Calculated properties

* tetragonal LaOCl in P4/nmm: GGA-PBEsol V/N 19 Å³ per atom [measured: volume 19.46 Å³/atom (diffraction)]
* ScGaO3 in R3c: GGA-PBE V/N 11 Å³ per atom
* VCrB4 in Immm: MACE-MPA-0 (machine-learned potential) V/N 8 Å³ per atom
* Pb2TeSe in P4/mmm: GGA-PBE V/N 33 Å³ per atom
* D019 Ti3Sn: PET-MAD-S 1.6 (machine-learned potential) V/N 18 Å³ per atom
* Al2Fe2Co in C2/m: MACE-MPA-0 (machine-learned potential) V/N 12 Å³ per atom
* Co3Fe in Pm-3m: GGA-PBE V/N 11 Å³ per atom
* LaLuY2O6 in Pm: GGA-PBEsol V/N 14 Å³ per atom
* Ca2N in R-3m: MACE-MPA-0 (machine-learned potential) V/N 24 Å³ per atom [measured: volume 24.02 Å³/atom (298 K, diffraction)]
* TaSb2 in C2/m: SevenNet-0 (machine-learned potential) V/N 23 Å³ per atom
* beta-HgS in F-43m: GGA-PBEsol V/N 26 Å³ per atom [measured: volume 25.05 Å³/atom (diffraction)]
* ordered SrHf0.5Ti0.5O3 in P4/mmm: GGA-PBEsol V/N 13 Å³ per atom